Within DFT-r2SCAN, Ag3Cu3Sn2 (R3m, No. 160) is found to have an average volume per atom of 16.5 Å3/atom.
Within DFT-r2SCAN, Ag5SbS4 (C2/m, No. 12) is found to have an average volume per atom of 20.1 Å3/atom. Experiment gives Ag5SbS4 (Cmc21) a volume of 21.06 Å³/atom (diffraction).